{"formula": "Li2SrTaNbO7", "sg": "I4mm", "case": "-2% uniaxial strain along [001]", "xc": "GGA-PBEsol", "average volume per atom [Å3/atom]": 11.6}
{"formula": "ordered In0.5Ga0.5P", "sg": "R-3m", "xc": "LDA", "average volume per atom [Å3/atom]": 18.1}
{"formula": "CsCl-type AgBr", "sg": "Pm-3m", "xc": "r²SCAN", "average volume per atom [Å3/atom]": 22.7, "lab value": "AgBr (Fm-3m): volume = 24.04 Å³/atom (diffraction)"}
{"formula": "Hg4S2SeTe", "sg": "Pmmm", "xc": "SevenNet-0 (machine-learned potential)", "average volume per atom [Å3/atom]": 24.6}
{"formula": "cobalt nickel silicide CoNi3Si8", "sg": "Pm-3m", "xc": "GGA-PBE", "average volume per atom [Å3/atom]": 13.2}
{"formula": "tantalum tungsten rhenium selenide TaW2ReSe8", "sg": "Pmm2", "case": "ε_[001] = -1.6%, uniaxial", "xc": "PBE+D3(BJ)", "average volume per atom [Å3/atom]": 19.6}
{"formula": "tungsten titanium oxide WTiO4", "sg": "Pmn21", "case": "P = 2 GPa", "xc": "MACE-MPA-0 (machine-learned potential)", "remark": "doubtful: it relaxed to a cell whose proportions differ from the given one's by over 8%", "average volume per atom [Å3/atom]": 11.5}
{"formula": "3R-GaSe", "case": "biaxial ε∥ = -2%, (0001) plane", "xc": "optB88-vdW", "average volume per atom [Å3/atom]": 25.5, "lab value": "unstrained GaSe (P63/mmc): volume = 24.13 Å³/atom (diffraction)"}
{"formula": "tantalum niobium molybdenum phosphide TaNbMoP3", "sg": "Amm2", "case": "ε_[100] = +1%, uniaxial", "xc": "r²SCAN", "average volume per atom [Å3/atom]": 15.4}
{"formula": "zinc blende ZnS", "sg": "F-43m", "case": "-2% biaxial strain in the (001) plane", "xc": "GGA-PBEsol", "average volume per atom [Å3/atom]": 19.1, "lab value": "unstrained ZnS (F-43m): volume = 19.09 Å³/atom (diffraction)"}
{"formula": "SiO2", "sg": "Ima2", "case": "ε_[100] = +1%, uniaxial", "xc": "GGA-PBEsol", "average volume per atom [Å3/atom]": 18.2, "lab value": "unstrained SiO2 (P3221): volume = 12.56 Å³/atom (diffraction)"}
{"formula": "aluminum nitride AlN", "sg": "P63/mmc", "xc": "LDA", "average volume per atom [Å3/atom]": 8.2, "lab value": "AlN (P63mc): volume = 10.43 Å³/atom (diffraction)"}